Calculated properties

At the LAK level, Ni₂NbSn (space group No. 225) shows a longitudinal sound speed of 5.10 km/s, a shear sound velocity of 2.32 km/s and a Debye temperature of 306 K. Measurements on it find a Debye temperature of 206 K (calorimetric, low-temperature specific heat). According to CAM-B3LYP, α-BaZn₂As₂ (space group No. 62) (r2SCAN-optimized structure) has a calculated Eg^dir of 3.16 eV. According to PBEsol, LiInS2 (space group Pna21) has an a-axis length of 6.894 angstrom, a cell parameter along the b axis of 8.040 angstrom and a unit cell dimension c of 6.485 angstrom. When it is measured, a = 6.887, b = 8.05, c = 6.474 Å (diffraction, on the paper's own axes). At the PBE level, Ba3InS4Cl (space group I4/mcm) shows a volume of 29 Å3/atom. Measurements on it find a volume of 27.93 Å³/atom (296 K, diffraction). According to r²SCAN+D3, Rb₅Li₆B₁₁O₂₂ (space group No. 5) has a volume of 12 Å3/atom. In the lab, it shows a volume of 12.34 Å³/atom (153 K, diffraction). According to revPBE, L12 Mn₃Ir has a magnetic moment per atom of 0.4 μB per atom. At the B3LYP level, bertrandite (Be₄Si₂O₇(OH)₂) shows a volume of 9 Å3/atom. Measurements on Be4Si2O7(OH)2 (Cmc21) find a volume of 8.94 Å³/atom (diffraction). According to PBE+D3, K₂Mn(SO₄)₂·2H₂O (space group No. 2) (remark: D3 may have made this false) has a local spin moment on Mn of 4.17 Bohr magnetons. According to HSE06, LuAg₂ (space group No. 139) has a volume of 21 Å3/atom. According to PBE0, monoclinic Sr₂CaWO₆ (r2SCAN-optimized structure) has a calculated band gap Eg of 5.4 eV. In experiments on it, the band gap is 3.51 eV (double perovskite, powder, optical gap quoted from earlier work). At the r²SCAN+rVV10 level, NaAl11O17 (space group P63/mmc) shows a calculated Eg^dir of 5.35 eV. In the lab, it shows a band gap of 6.0 eV (β-alumina). According to PBEsol, greenockite (CdS) has a low-frequency dielectric constant of 10. As measured, it has a static permittivity of 10 (wurtzite, 300 K).